Simulation summary

monoclinic PbGeSi (C2/m) was studied in PBEsol (remark: without LO-TO splitting), where its top zone-centre optical mode equals 403 cm^-1.

IrNiCuAl3 (P4mm) was studied in LDA, where its average volume per atom equals 12 Å3/atom.

Within rVV10, monoclinic tin hafnium telluride Sn2HfTe6 (C2/m) (on the lattice of Sn2TiTe6) is found to have a density of states N(E) averaged over approximately E_F ± 0.2 eV of 0.712 states/eV per atom.

tetragonal Fe4Sn3 intermetallic (I4/mmm) was studied in PET-OMat-S (machine-learned potential), where its lowest zone-center optical phonon frequency (negative if imaginary) equals 42.59 cm^-1.

Within r2SCAN, rhombohedral Ca2CdSO6 (R-3) is found to have a heat of formation of -2.0 eV per atom.

Within SevenNet-0 (machine-learned potential), monoclinic BiSbNb2O8 (Cm) is found to have a maximum zone-centre vibrational frequency of the computational cell of 836.8 cm^-1.

Within r2SCAN, triclinic RbB3S5 (P1) (remark: without LO-TO splitting) is found to have a top zone-centre optical mode of 963 cm^-1.

Within r2SCAN, Sr2OsO6 (P-3) is found to have a lowest zone-center optical phonon frequency (negative if imaginary) of 82.38 cm^-1.

As measured, Pt (Fm-3m) has a volume of 15.09 Å³/atom (diffraction). Within LDA, tetragonal Pt (I4/mmm) is found to have an average volume per atom of 15 Å3/atom.

monoclinic CaCd2C3N6 (C2/m) was studied in PBEsol (remark: doubtful: it relaxed to a cell whose proportions differ from the given one's by over 8%), where its static k value equals 11.

Within r2SCAN+D3(BJ), monoclinic tin oxide Sn2O3 (C2/m) (+1% biaxial strain in the (001) plane) is found to have a theoretical bandgap energy of 1.6 eV.

tetragonal Ta5V intermetallic (P4/mmm) was studied in PBEsol (remark: without LO-TO splitting), where its top zone-centre optical mode equals 208 cm^-1.